First-principles data

At the MS1 level, MnNi6Al (P4/mmm) shows a magnetic moment per atom of 0.83 μ_B/atom. In the lab, Mn0.5Al0.5Ni3 (alloy, Pm-3m) shows a saturation moment per atom of 0.465 μB (Spontaneous magnetisation extrapolated to 0 K).

According to PBEsol, InGa2Se4 (P-42m) (+1.2% biaxial strain in the (100) plane) has a DOS within ~0.2 eV of E_F of 0.351 states/eV per atom, an E(ε) − E(0) of 0.169 meV atom⁻¹ and an average in-plane normal stress (+ tensile, − compressive) of 0.090 GPa.

At the PBEsol level, TiVCr (Imma) shows a θ_D from elastic constants of 427.4 K.

According to r²SCAN, hexagonal FeGe (P6/mmm) has a magnetic moment per atom of 1.10 μ_B/atom. In the lab, FeGe (B20, P213) shows a saturation moment per atom of 0.5 μB (bulk, field-saturated helimagnet).

At the r²SCAN level, Sc3SnN2 (P63/mmc) shows an a-axis lattice constant of 3.257 Å, a lattice constant c of 19.58 Å, a theoretical density of 5.197 g cm⁻³ and a mean nearest-neighbor separation of 2.357 Å.

At the OFR2 level, MgBiF6 (R-3m) (at 8 GPa) shows a DOS within ~0.2 eV of E_F of 0.299 states/eV per atom.

At the PBEsol+D3 level, C7H7BrO4 (P-1) shows a computed minimum vertical band gap of 2.759 eV.

At the PET-OMat-S+D3(BJ) (machine-learned potential) level, C28H20N2O4 (C2/c) (at 1.5 GPa) (remark: without LO-TO splitting) shows a highest-frequency Γ mode without LO–TO splitting of 3203 cm^-1.

At the rVV10 level, Ti2NbMoSe8 (Cm) (+1.5% biaxial strain in the (100) plane) shows a maximum first-shell Ti–neighbour separation r_max of 2.656 Å and a strain along the (100) plane normal of -1.012 %.

According to r²SCAN, Ir2Ni (P-3m1) has a theoretical density of 18.56 g cm⁻³, a mean nearest-neighbor separation of 2.570 Å, an a-axis lattice constant of 2.687 Å, a lattice constant c of 6.338 Å and a mean bond length between the Ir site and its 12 nearest neighbours of 2.667 Å.

At the rev-vdW-DF2 level, Ti2PtS6 (P-3m1) shows a mean atomic volume of 18.9 Å3/atom.

At the LDA level, GaAl3P3Sb (R3m) shows a mean atomic volume of 21.9 Å3/atom.